First-principles data

When the (100) surface plane of CaZrAl2Pb2 (I4mm) (6.4 Å thin film) is calculated with DFT-PBEsol (remark: doubtful), the N(E) within ~0.2 eV of EF is 0.630 states/eV per atom.
We ran HSE06@PBE on a neutral Sn-site vacancy (VSn) in a sheet of barium tin tetrafluoride (24 atoms/cell) and found that its ionization energy is 6.2 eV.
When Cs2PdI2Br4 (I4/mmm) is calculated with DFT (LDA), the atomic volume is 32 A^3/atom. Measurements on it find a volume of 36.38 Å³/atom (diffraction).
We ran DFT-PBE on Be3ZnO4 (Amm2) and found that its lowest q = 0 optical phonon frequency ν_opt (minus sign if imaginary) is 109.7 cm-1 and its mean clamped-ion dielectric constant is 3.331.
We ran DFT-PBE on Ti substituting for Ta in TaWMoP3 (P3m1) (1 in 4) and found that its energy of substitution is -0.7 eV.
When the (001) surface of KNa2SbS4 (I-42m) (11.7 Å film) is calculated with HSE06@PBE, the electron affinity χ is 3.5 eV.
We ran r2SCAN+rVV10 on A15 Nb3Ga (Pm-3n) and found that its atomic volume is 17 A^3/atom. When it is measured, the volume is 17.21 Å³/atom (diffraction).
When a 2D slab of germanium monohydride (P-3m1) (number of layers: 2) is calculated with rev-vdW-DF2, the electron affinity χ is 4.2 eV.
We ran AM05 on Fe3NiSb7As (Pm) and found that its calculated bandgap is 0.0 eV.
When the (111) surface plane of face-centered cubic gold (11.8 Å thin film) is calculated with PBEsol+D3(BJ), the N(E) within ~0.2 eV of EF is 0.306 states/eV per atom.
When WMo6 (C2/m) is calculated with EAM (force field), the lowest q = 0 optical phonon frequency ν_opt (minus sign if imaginary) is 108.5 cm-1.
We ran DFT-PBEsol on a N substitutional on S (NS) (next to 2 Sc and 2 Zr) in Sc2ZrAs2S2 (Pmmm) (site fraction 1/8) and found that its lattice parameter a is 5.130 angstrom, its b lattice parameter is 5.266 angstrom, its unit cell dimension c is 5.327 angstrom, its average distance from the dopant site to its 4 nearest neighbors is 2.424 angstrom and its relative change in mean atomic volume is -0.340 %.